TlAlO2 [P213] was studied in DD-RSH-CAM with spin-orbit coupling, where its theoretical band gap equals 4.19 eV. TlCrF3 [C222_1, orthorhombic] was studied in r2SCAN+U, where its E_f equals -2.38 eV per atom. Y2Mn7O10 [Pm, monoclinic] was studied in r2SCAN+U, where its calculated density equals 4.61 g/cc and its decomposition energy (negative if stable) equals 87 meV per atom. Within r2SCAN+rVV10, silver telluride [Pn-3m, cubic] (spin-restricted) is found to have a cell volume per atom of 35.8 Å3/atom. In experiments on Ag2Te (P21/c), the volume is 22.61 Å³/atom (diffraction). Within DFT-r2SCAN, C15 HfFe2 [Fd-3m, cubic] is found to have a cell volume per atom of 14.5 Å3/atom. PtTeCl [P21/c] was studied in r2SCAN+D4, where its magnetic moment equals 0.00 Bohr magnetons per atom. Within r2SCAN+rVV10, ZnMn4S5 [R3m, rhombohedral] is found to have an E_f of -1.07 eV per atom. Within DFT-r2SCAN, Li3Nb4S8 [P-3m1, trigonal] is found to have a cell volume per atom of 16.7 Å3/atom. Within DFT-r2SCAN, Mn2O(AsO4) [C2/c, monoclinic] is found to have a largest local moment of 4.12 μ_B, a saturation magnetic polarisation Js of 0.00 T and an energy change from FM to the most stable non-FM ordering of -39 meV per magnetic atom. cubic calcium ferrate(IV) (transition: Curie) was studied in PBE force theorem, mean field, where its mean-field Curie temperature from the magnetic force theorem equals 1150 K. HfMnH3 [Cmcm] was studied in PBEsol+DMFT at 600 K with a fixed double counting, paramagnetic, where its DMFT gap in the paramagnetic phase equals 0.0 eV, its DMFT quasiparticle mass enhancement m*/mb equals 1.8, its DMFT electronic specific heat coefficient per formula unit equals 10.7 mJ/(mol K²), its equal-time local moment from DMFT equals 1.87 μ_B and its long-lived local magnetic moment (DMFT) equals 0.6 μ_B. CsLuCd2Te4 [P3m1, trigonal] was studied in DFT-r2SCAN, where its cell volume per atom equals 37.1 Å3/atom. LiHgMoF6 [P-31c, trigonal] was studied in r2SCAN+U, where its cell volume per atom equals 13.4 Å3/atom. Within r2SCAN+rVV10, CuTaS3 [Pnma, orthorhombic] is found to have a cell volume per atom of 20.3 Å3/atom. Measurements on CuTaS3 (Pnma) find a volume of 19.80 Å³/atom (diffraction). Within HSE06 with spin-orbit coupling, rhombohedral bismuth telluride [R-3m, rhombohedral] is found to have a theoretical band gap of 0.09 eV. In the lab, Bi2Te3 (R-3m) shows a band gap of 0.13 eV (tetradymite-type, 300 K). LaPt2Sn [P6_3/mmc, hexagonal] was studied in DFT-r2SCAN, where its E_f equals -1.01 eV per atom. mercury(II) bromide iodide [Cmc2_1, orthorhombic] was studied in DFT-HSE06, where its theoretical band gap equals 3.10 eV. In the lab, HgIBr (alloy, Cmc21) shows a band gap of 2.7 eV (approximate absorption edge from UV-vis diffuse reflectance). VCr2B2C [Cmmm] was studied in DFT-r2SCAN, where its rigidity modulus equals 211 GPa and its Young modulus equals 505 GPa. AsTeI [P3m1, trigonal] was studied in G0W0@r2SCAN (with r2SCAN's spin-orbit coupling added), where its theoretical lowest direct G₀W₀ quasiparticle gap including SOC equals 1.17 eV and its theoretical G₀W₀+SOC gap difference Eg(direct) − Eg(fundamental) equals 0.07 eV. MnNi2P2 [P21/m] was studied in r2SCAN+rVV10, where its theoretical band gap equals 0.00 eV. Cu2SiSe3 [Cc, monoclinic] was studied in DFT-HSE06, where its theoretical band gap equals 1.45 eV. MnFeIr4 [P4/mmm, tetragonal] (transition: Néel) was studied in PBE force theorem, Monte Carlo, where its Néel temperature from the magnetic force theorem equals 698 K. La7Rh3 [P6_3mc, hexagonal] was studied in DFT-r2SCAN, where its E_f equals -0.57 eV per atom. Within r2SCAN+rVV10, cesium strontium bromide [Pnma, orthorhombic] is found to have a rigidity modulus of 7 GPa and a Young modulus of 19 GPa. CuTeSeBr [P21/c] was studied in r2SCAN+rVV10, where its theoretical band gap equals 1.08 eV. Within DFT-r2SCAN, LiSeO3F [P1, triclinic] is found to have a rigidity modulus of 3.4 GPa and a Young modulus of 8 GPa. aluminum tantalate [Pnc2, orthorhombic] was studied in DFT-PBE, where its cell volume per atom equals 10.4 Å3/atom. In the lab, AlTaO4 (C2/m) shows a volume of 11.73 Å³/atom (diffraction). GdBiF6 [Pmc21] was studied in DFT-r2SCAN, where its rigidity modulus equals 44 GPa and its Young modulus equals 118 GPa. Within r2SCAN+rVV10, tin monosulfide [Pmn2_1, orthorhombic] is found to have a cell volume per atom of 26.6 Å3/atom. As measured, SnS (Pnma) has a volume of 24.31 Å³/atom (diffraction). Mg2NiF6 [P-31m, trigonal] was studied in r2SCAN+U, where its calculated density equals 3.81 g/cc and its decomposition energy (negative if stable) equals 46 meV per atom. Bi2CdO6 [P-31m, trigonal] was studied in r2SCAN+rVV10, where its magnetic moment equals 0.00 Bohr magnetons per atom. V2SiO4 [Fddd, orthorhombic] was studied in r2SCAN+U, where its largest local moment equals 2.20 μ_B, its saturation magnetic polarisation Js equals 0.00 T and its energy change from FM to the most stable non-FM ordering equals -106 meV per magnetic atom.